First-principles data

compound; space group; system; theory; remark; theoretical band gap [eV]; expt.
chalcopyrite copper aluminum selenide; -; -; BEEF-vdW; -; 0.93; band gap 2.7 eV
tetragonal barium metatitanate; -; on the r2SCAN structure; r2SCANh; -; 3.05; band gap 3.3 eV (perovskite, approximate)
Pb4V2O4(Se2O5)(SeO3)4; Fdd2; -; HSE06, corrected for spin-orbit coupling; -; 3.74; -
zinc blende copper monochloride; F-43m; on the r2SCAN structure; LAK; -; 1.20; band gap 3.4 eV (direct)
zinc blende aluminium nitride; -; -; r2SCAN0; -; 5.72; band gap 5.4 eV (zincblende, 298 K)
monoclinic Ba2B6O9(OH)4; P21; -; HSE06+D3; -; 7.37; -
tetragonal thorium oxide selenide; P4/nmm; on the r2SCAN structure; DD-RSH-CAM with spin-orbit coupling; -; 1.53; band gap 1.65 eV (single crystal, single-crystal optical absorption)
rhombohedral RbTbSe2; R-3m; on the r2SCAN+rVV10 structure; r2SCAN0; 4f levels left out; 3.61; -
B1 lanthanum mononitride; -; -; PBE0; -; 1.42; -
monoclinic tungstia; P21/c; -; r2SCAN+D4; -; 2.13; band gap 2.62 eV
Dy-211 (BaDy2CuO5); -; -; HSE06; 4f levels left out; 3.77; -
rock salt europium monoselenide; -; -; HSEsol; -; 0.61; optical gap 1.8 eV (fcc, 4f7 to 5d t2g gap)
yellow-phase caesium tin iodide; -; on the r2SCAN+rVV10 structure; PBE0; -; 3.33; -
rock-salt RbI; Fm-3m; on the r2SCAN+rVV10 structure; G₀W₀@r2SCAN, plus r2SCAN's shift by spin-orbit coupling; -; 6.20; band gap 6.24 eV (from Wannier series limit, n=1 and 2 lines, optical exciton series)
monoclinic calcium metavanadate; C2/m; on the r2SCAN structure; HSE06 with spin-orbit coupling; -; 4.51; -
YbVO4; I41/amd; -; HSEsol; -; 4.57; band gap 3.79 eV (optical absorption)
orthorhombic BaEr2ZnO5; Pnma; -; r2SCANh; 4f levels left out; 4.52; -
chalcopyrite CdGeAs2; I-42d; on the r2SCAN+rVV10 structure; HISS; -; 0.85; band gap 0.57 eV
monoclinic Ag2In2GeSe6; Cc; on the r2SCAN+rVV10 structure; G₀W₀@r2SCAN, plus r2SCAN's shift by spin-orbit coupling; -; 1.49; optical gap 1.59 eV (single crystal, 200 K)
rock salt sodium fluoride; -; -; B3LYP; -; 8.65; band gap 11.6 eV (NaCl structure)
chalcopyrite lithium indium ditelluride; I-42d; on the r2SCAN+rVV10 structure; HSE06 with spin-orbit coupling; -; 2.02; band gap 1.5 eV (tetragonal, direct)
CdSb; Pbca; on the r2SCAN+rVV10 structure; B3LYP; -; 0.83; band gap 0.5 eV
orthorhombic silver(I) iodate; Pca21; on the r2SCAN+rVV10 structure; an optimally tuned hybrid with spin-orbit coupling; -; 5.13; band gap 3.4 eV (approximate value)
Y3Ga5O12; Ia-3d; on the r2SCAN structure; B3LYP; -; 5.70; band gap 6.6 eV (garnet, 298 K)
scheelite-type zirconium orthogermanate; -; -; HSE06+D3; -; 5.93; -
HoCoO3; Pnma; -; MS2; 4f levels left out; 1.66; -
NaCl-type sodium iodide; -; -; HSE06+D3; -; 4.95; band gap 5.9 eV (at an uncertain temperature)
cubic ferrous aluminate; Fd-3m; -; vdW-DF2; -; 0.07; -
Li2In2SiSe6; Cc; -; rev-vdW-DF2; -; 1.36; band gap 2.54 eV (powder)
β-silver orthomolybdate; -; -; HSE06+D3; D3 may have made this false; 3.66; optical gap 3.38 eV (the highest of five samples, the lowest being 3.30 eV, at an unstated temperature, by diffuse reflectance, on a powder)
orthorhombic bismuth zinc oxyborate; Pba2; on the r2SCAN structure; LC-ωPBE; -; 8.65; Bi2ZnB2O7 (phase not stated): band gap 3.03 eV
tetragonal trizinc diarsenide; P42/nmc; on the r2SCAN structure; r2SCAN0; -; 1.48; Zn3As2 (phase not stated): band gap 0.9 eV